Simulation summary

Within r²SCAN, magnesium cobalt hydride (Mg2CoH7) (space group No. 225) (NM calculation) is found to have a volume of 7 Å³ per atom.
osmium telluride (OsTe2) (space group No. 205) was studied in GGA-PBE, where its energy of formation equals 0.0 eV per atom.
Experiment gives Li2S (Fm-3m) a volume of 15.62 Å³/atom (diffraction). Within GGA-PBE, anticotunnite Li2S is found to have a volume of 14 Å³ per atom.
SO2 (space group No. 41) was studied in HSE06, where its calculated band gap equals 4.2 eV.
Within r²SCAN+U, lithium iron vanadium oxide (Li3Fe2V3O8) (space group No. 12) is found to have a density of 4.65 g/cm³ and an energy above competing phases of 36 meV/atom.
sodium chromium oxide (Na2CrO4) (space group No. 227) (compare: structure) was studied in PBEsol against the same structure, where its energy in PBEsol above the lower structure in its try's report equals 36 meV per atom.
Within r²SCAN, WReSiN3 (space group P-3m1) is found to have a volume of 11 Å³ per atom.
U5N4S (space group No. 194) was studied in r²SCAN, where its density equals 13.30 g/cm³, its energy above competing phases equals 62 meV/atom, its cohesive energy equals 6.45 eV/atom and its states at Fermi level equals 0.71 per eV per atom.
Within r²SCAN, barium titanium fluoride (Ba3Ti4F18) (space group No. 2) (remark: the magnetic order is undecided) is found to have a largest atomic moment of 0.72 μB and a magnetisation of 0.11 T.
Cm3Pd2Ga5Al4 (space group No. 38) was studied in r²SCAN, where its density equals 8.83 g/cm³, its energy above competing phases equals 123 meV/atom, its cohesive energy equals 4.01 eV/atom and its states at Fermi level equals 0.35 per eV per atom.
Within r²SCAN, O3-NaCrO2 (space group R-3m) is found to have a shear modulus of 91.1 GPa and a Young's modulus of 224 GPa.
K3As2F9 (space group No. 155) was studied in r²SCAN+rVV10, where its net moment equals 0.0 μB per atom.
When MnLi2O3 (C2/m) is measured, the density is 3.9 g/cm³ (monoclinic). layered MnLi2O3 (space group No. 12) was studied in r²SCAN+U+rVV10, where its density equals 3.97 g/cm³ and its energy above competing phases equals -85 meV/atom.
Within r²SCAN+D4, orpiment (As2S3) (space group No. 14) is found to have a calculated excess of a free layer's least direct gap over its band gap of 0.17 eV, a depth of a free layer's highest filled level below the vacuum's of 6.16 eV, a step in the vacuum level across a free layer of 0.00 eV, a calculated excess of a free layer's band gap over the crystal's of 0.43 eV and a net moment of a free layer of 0 μB per nm².
When CrLuO4 (I41/amd) is measured, the volume is 12.71 Å³/atom (diffraction). Within r²SCAN, scheelite-type CrLuO4 is found to have a volume of 11 Å³ per atom.
potassium hafnium oxide (K2HfO3) (space group No. 12) was studied in r²SCAN, where its density equals 5.53 g/cm³, its energy above competing phases equals 5 meV/atom and its cohesive energy equals 5.48 eV/atom.
calcium ruthenium oxide (Ca2RuO4) (space group No. 61) was studied in r²SCAN, where its density equals 4.56 g/cm³, its energy above competing phases equals 21 meV/atom and its cohesive energy equals 5.50 eV/atom.
Within r²SCAN, cobalt nickel hydride (CoNi2H2) (space group No. 71) is found to have an energy of formation of 0.1 eV per atom.
Within r²SCAN, magnesium hafnium fluoride (MgHfF6) (space group No. 148) is found to have a calculated band gap of 8.5 eV.
YMn6Sn6 (space group P6/mmm) was studied in r²SCAN, where its energy of formation equals -0.2 eV per atom.
cobalt manganese fluoride (CoMnF4) (space group No. 65) was studied in HSE06, where its largest atomic moment equals 4.29 μB, its magnetisation equals 0.00 T and its lead of parallel spins over the best other order equals -11 meV per magnetic atom.
Within r²SCAN, YbPdIn2 (space group Cmcm) is found to have an energy of formation of -0.7 eV per atom.
Within r²SCAN+rVV10, Li2ZnS2 (space group P-4m2) is found to have an energy of formation of -1.3 eV per atom.
zinc manganese oxide (ZnMn4O5) (space group No. 160) was studied in r²SCAN+U, where its largest atomic moment equals 3.99 μB, its magnetisation equals 0.00 T and its lead of parallel spins over the best other order equals -165 meV per magnetic atom.